[AM05] La₃ZrO (#221): volume = 25.1 Å³/atom
[r²SCAN+D3(BJ)] Zr₄S₂Te₅Se (#1): volume = 28.7 Å³/atom
[SOGGA] KRb3Tl2I6 (C2): volume = 44.5 Å³/atom
[PET-OMAD-S (machine-learned potential)] Be₄IrAl (#216): volume = 9.4 Å³/atom
[OFR2] Cu₃AsS₄ (#215), -1% [110] uniaxial strain: volume = 18.0 Å³/atom; vs experimental value: unstrained Cu3AsS4 (Pmn21): volume 18.46 Å³/atom (diffraction)
[DFT-HSE06] SrCu₂Ag₃ (#160): volume = 19.9 Å³/atom
[PBE0+SOC] RbNa₂AgO₂ (#58): volume = 19.2 Å³/atom
[r²SCAN0] K₄Na₂AsBi (#187): volume = 35.5 Å³/atom
[PBEsol+D3(BJ)] CsBaGaCl₆ (#149): volume = 33.6 Å³/atom
[MACE-MPA-0 (machine-learned potential)] AuBiOTe (#129): volume = 21.6 Å³/atom
[r²SCAN+SOC] TaMo4 (P-1): volume = 16.0 Å³/atom
[rVV10] Bi₂OS₂ (#129): volume = 22.8 Å³/atom
[DFT-r2SCAN] scheelite-type LaAsO₄, at p = 1.5 GPa: volume = 13.2 Å³/atom
[DFT-HSE06] Cs₂H₂TeSe (#1): volume = 38.4 Å³/atom
[rVV10] HfSe₅ (#63): volume = 26.9 Å³/atom
[DFT-r2SCAN] Cd3Se2Te (Pmm2): volume = 30.9 Å³/atom
[DFT-r2SCAN] LaAgPb (#186): volume = 27.6 Å³/atom
[PET-OMat-S (machine-learned potential)] Cu₃TaS₂Te₂ (#35): volume = 23.9 Å³/atom
[DFT-PBEsol] Na₂YBiTe₃Se (#6): volume = 30.0 Å³/atom
[SCAN] ScPtAs (#216): volume = 18.8 Å³/atom
[DFT-PBEsol] K₂MgGeTe₄ (#121): volume = 31.9 Å³/atom
[WC] AgCu5 (P4/mmm), +0.75% uniaxial strain along [110]: volume = 12.2 Å³/atom
[DFT-PBEsol] TiMoRu₆ (#123): volume = 13.8 Å³/atom
[PET-OMat-S (machine-learned potential)] In₂Ga₄P₃Bi₃ (#156): volume = 28.8 Å³/atom
[DFT-PBEsol] HfRu₂In (#123): volume = 16.2 Å³/atom
[BEEF-vdW] SnGe3Si6 (Imm2), -3% biaxial strain in the (100) plane: volume = 21.8 Å³/atom
[BEEF-vdW] Ca₂SeH₂ (#164): volume = 19.3 Å³/atom
[r²SCAN+D3(BJ)] CaCdRuZn₃ (#160): volume = 16.8 Å³/atom
[PET-OMAD-S (machine-learned potential)] alpha-PbO2-type SnO2 (Pbcn): volume = 11.9 Å³/atom; vs experimental value: SnO2 (P42/mnm): volume 11.91 Å³/atom (diffraction)
[rSCAN] GaAl₂P₃ (#156): volume = 20.5 Å³/atom
[HSE12s] IrPdCuGa (#216), at p = 2.5 GPa: volume = 13.3 Å³/atom
[DFT-HSE06] CuSn₂GaO₄ (#12): volume = 14.4 Å³/atom